DFT results

compound; symmetry; system; experiment; method; remark; result
CrB-type niobium monoboride; -; -; volume 11.39 Å³/atom (diffraction); optB88-vdW; -; volume per atom 11.5 Å³ per atom
2H-silver indium oxide; No. 194; -; AgInO2 (3-layer polytype, R-3m): band gap 2.1 eV (powder, diffuse reflectance); DFT (PBEsol); -; calculated bandgap energy 0.32 eV
HgMgC4N4S4; No. 82; -; -; DFT (PBEsol); -; ε_s 5.2
Mo2BGe; No. 194; -; -; DFT (PBEsol); -; "C33 301.5 GPa; C44 196.4 GPa; Poisson's ratio (Voigt–Reuss–Hill average) 0.297; longitudinal wave velocity of the polycrystalline aggregate 6.520 km/s; polycrystalline shear wave velocity 3.502 km/s; θ_D from elastic constants 491.4 K"
copper (Cu); No. 166; -; Cu (Fm-3m): volume 11.81 Å³/atom (diffraction); r2SCAN+D3(BJ); -; volume per atom 11.2 Å³ per atom
BaCaBiF; P4/nmm; -; -; DFT-LDA; -; volume per atom 28.3 Å³ per atom
La4Rh4AgAu; C2/m; -; -; r2SCAN meta-GGA; -; E_f -0.71 eV per atom
silicon ditelluride (SiTe2); No. 72; +0.75% equibiaxial strain in (001); -; vdW-DF3-opt1; -; wavenumber of the lowest-lying optical phonon at the Brillouin zone centre (negative if imaginary) 46.04 1/cm
Heusler TiPd2In; -; -; -; DFT (PBEsol); -; "DOS within ~0.2 eV of E_F 0.832 states/eV per atom; mean Fermi velocity ⟨v_F⟩ 2.965 10⁵ m/s; Hill shear modulus 30.92 GPa; E_VRH 87.27 GPa; C11 173.6 GPa; C12 158.3 GPa"
scandium aluminum nitride ScAlN2; No. 10; -; -; r2SCAN meta-GGA; without LO-TO splitting; ω_max(Γ) 776 1/cm
hcp Fe; P63/mmc; -1.5% biaxial strain in the (11-20) plane; -; r2SCAN-L; -; "DOS within ~0.2 eV of E_F 1.211 states/eV per atom; mean Fermi velocity ⟨v_F⟩ 3.679 10⁵ m/s; total energy per atom referenced to zero strain 10.04 meV per atom; ⟨σ_∥⟩ (tension positive) -9.960 GPa"
mercury zinc sulfide HgZn5S6; No. 21; -; -; r2SCAN meta-GGA; -; volume per atom 20.5 Å³ per atom
Ta3Nb4; I4/mmm; -0.75% biaxial strain in the (110) plane; -; r2SCAN meta-GGA; without LO-TO splitting; ω_max(Γ) 206 1/cm
zirconium carbide Zr3C2; No. 166; -; -; TM; -; volume per atom 15.5 Å³ per atom
silver scandium selenide AgScSe2; No. 122; fixed AgInSe2 cell; -; r2SCAN meta-GGA; without LO-TO splitting; ω_max(Γ) 272 1/cm
rubidium calcium thorium oxide Rb2CaThO4; No. 10; under biaxial strain of +3.6% in the (010) plane, other dimensions fixed; -; HISS; -; calculated bandgap energy 4.90 eV